Calculated properties

PBEsol predicts that RuCoNi2 (R-3m, rhombohedral) has a volume of 11.3 Å³ per atom.
optB88-vdW gives IrRhZnAl (F-43m) a volume of 13.8 Å³ per atom.
PET-OMat-S (machine-learned potential) gives IrPtPd4Ge8 (P-1) a volume of 17.4 Å³ per atom.
rev-vdW-DF2 predicts that AgGaP2S6 (C2, monoclinic) has a volume of 20.5 Å³ per atom.
r2SCAN predicts that Pt5Al (P-62m) has a volume of 15.0 Å³ per atom.
r2SCAN gives Li2ZrO3 (Cmmm) a volume of 10.7 Å³ per atom.
PET-OMat-S (machine-learned potential) predicts that KMg4Bi3 (R-3m, rhombohedral) has a volume of 33.2 Å³ per atom.
r2SCAN gives In2Ga2Al2N3AsP2 (P1, triclinic) a volume of 17.0 Å³ per atom.
r2SCAN predicts that Ba4Sr2Ca3 (C2/m, monoclinic) has a volume of 55.5 Å³ per atom.
SevenNet-0 (machine-learned potential) gives ordered Li2Sn0.5Si0.5S3 (P1, triclinic) a volume of 21.4 Å³ per atom.
PBEsol gives TaTiNb5Pd (Immm, orthorhombic) a volume of 16.9 Å³ per atom.
PET-OMat-S (machine-learned potential) gives ordered Cd0.5Zn0.5S0.75Te0.25 (R3m, rhombohedral) a volume of 25.2 Å³ per atom.
r²SCAN+D3(BJ) predicts that BaSbO2Cl (Cmcm, orthorhombic) has a volume of 20.7 Å³ per atom. When BaSbO2Cl (Cmcm) is measured, the volume is 20.63 Å³/atom (diffraction).
PBEsol gives ScTaO4 (Pnc2, orthorhombic) a volume of 11.6 Å³ per atom.
r²SCANh predicts that La2YScO6 (R3) has a volume of 15.1 Å³ per atom.
PBEsol predicts that ordered NbMo0.5W0.5B (Pm, monoclinic) has a volume of 12.7 Å³ per atom.
PBEsol predicts that CaHfIr (P4/nmm, tetragonal) has a volume of 23.8 Å³ per atom.
PBEsol gives Rh2Co12NiPt (I4/mmm, tetragonal) a volume of 11.2 Å³ per atom.
PBEsol gives LaPt3Al2 (Cmcm, orthorhombic) a volume of 18.5 Å³ per atom.
LDA+U predicts that NpO (Fm-3m, cubic) has a volume of 14.2 Å³ per atom.
MACE-MPA-0 (machine-learned potential) predicts that hcp Er has a volume of 30.5 Å³ per atom. In experiments on it, the volume is 30.50 Å³/atom (43 K, diffraction).
r2SCAN gives Nb2Mn3Ge (P63/mmc) a volume of 14.0 Å³ per atom.
PBEsol predicts that LiBSe2 (I-42d, tetragonal) has a volume of 17.4 Å³ per atom.
r2SCAN predicts that Ba2CrNbO6 (Fm-3m, cubic) (remark: not the ground state) has a volume of 13.1 Å³ per atom.
PBEsol predicts that ordered Pt3Al0.25Ga0.75 (P-42m, tetragonal) has a volume of 14.7 Å³ per atom.
r²SCAN+D3(BJ)-ATM gives Ca2Cu2Ga (Immm, orthorhombic) a volume of 20.1 Å³ per atom.
r2SCAN gives Y3GeTe2 (P-3m1, trigonal) a volume of 28.3 Å³ per atom.
PET-MAD-S 1.6 (machine-learned potential) predicts that Ca4Zn3Cu3Al2 (Pm, monoclinic) has a volume of 18.9 Å³ per atom.
SevenNet-l3i5 (machine-learned potential) predicts that CsKGeF6 (C2) has a volume of 22.2 Å³ per atom.
PBEsol gives Ta5Bi (P2/m, monoclinic) a volume of 18.6 Å³ per atom.
PET-MAD-S 1.6+D3(BJ) (machine-learned potential) gives 12H-CdI2 (P-3m1) a volume of 35.5 Å³ per atom. Measurements on CdI2 (P3m1) find a volume of 35.47 Å³/atom (diffraction).
r2SCAN gives Pd (Cmcm, orthorhombic) a volume of 15.0 Å³ per atom. Experiment gives Pd (Fm-3m) a volume of 14.71 Å³/atom (diffraction).